First-principles data

When demicheleite-(Cl) (BiSCl) (space group Pnma) (+3% biaxial strain in the (001) plane) is calculated with PET-OMat-S+D3(BJ) (machine-learned potential), the strain energy is 4.434 meV atom⁻¹ and the half-trace of the in-plane stress tensor (compression negative) is 0.923 GPa. We ran r2SCAN on monoclinic LaSi4Zr3 (space group Pm, #6) and found that its minimum first-shell coordination distance d_min of Si is 2.457 angstrom and its longest center-to-vertex distance in the Si coordination polyhedron is 3.183 angstrom. When rhombohedral MgSe (space group R3m, #160) is calculated with LDA, the atomic volume is 25.3 Å^3/atom. We ran PBEsol on Al4Hf3C6 (space group R-3m) (+0.75% biaxial strain in the (0001) plane) and found that its strain along the (0001) plane normal is -0.322 %. We ran LDA on orthorhombic CoFe2Ni3Pd2 (space group Pmm2, #25) and found that its magnetic moment per atom is 1.26 μB per atom. When cinnabar (HgS) (space group P3_221, #154) is calculated with LDA, the atomic volume is 21.0 Å^3/atom. Experimentally, HgS (P3221) has a volume of 23.55 Å³/atom (diffraction). When zinc-blende ZnSe (space group F-43m) (-2.25% biaxial strain in the (110) plane, other dimensions held) is calculated with GW (G₀W₀@PBE), the computed lowest direct bandgap is 2.526 eV. In the lab, ZnSe (F-43m) shows a band gap of 2.7 eV (p-type). When monoclinic PSe3Si (space group C2/m, #12) is calculated with WC (remark: doubtful), the average DOS within approximately ±0.2 eV of the Fermi level is 0.162 states/eV per atom. We ran PBEsol on monoclinic ordered CoGe0.5Si0.5 (space group P2_1/m, #11) (at the lattice parameters of Pd2GeSi) and found that its mean distance to the closest neighbouring atom is 2.410 angstrom and its average of the 10 shortest interatomic distances from the Co site is 2.703 angstrom. We ran r2SCAN on orthorhombic Ge2Si4W3 (space group Fmm2, #42) ((010)-plane biaxial strain: +0.8%) and found that its atomic volume is 14.2 Å^3/atom. When cubic spinel CdIn2O4 ((001)-plane biaxial strain: -1.5%) is calculated with PET-MAD-S 1.6 (machine-learned potential), the atomic volume is 13.7 Å^3/atom. When unstrained CdIn2O4 (Fd-3m) is measured, the volume is 13.75 Å³/atom (diffraction). We ran PET-OMAD-S (machine-learned potential) on trigonal BePb2S2Se (space group P3m1, #156) and found that its atomic volume is 25.9 Å^3/atom. We ran r2SCAN on trigonal ordered Cd0.5Zn0.5O (space group P3m1, #156) and found that its E_form is -1.35 eV atom⁻¹. When antifluorite Ca2Sn is calculated with HSE06, the computed lowest direct bandgap is 1.200 eV. In experiments on Ca2Sn (PbCl2 type, Pnma), the band gap is 0.9 eV. We ran PBE on tetragonal ordered GaP0.2As0.8 (space group I-4, #82) ((001)-plane biaxial strain: +1.5%) and found that its computed lowest direct bandgap is 0.206 eV. Experiment gives GaP0.2As0.8 (alloy, F-43m) a band gap of 1.67 eV (polycrystal, 1e+17 carriers per cm³, 300 K, direct, electroreflectance). We ran r²SCAN+rVV10 on tetragonal Fe2Mn2Ni5Pt (space group P4mm, #99) and found that its average DOS within approximately ±0.2 eV of the Fermi level is 0.736 states/eV per atom, its spin polarization near the Fermi level is -60.91 % and its maximum local spin moment is 3.658 μB.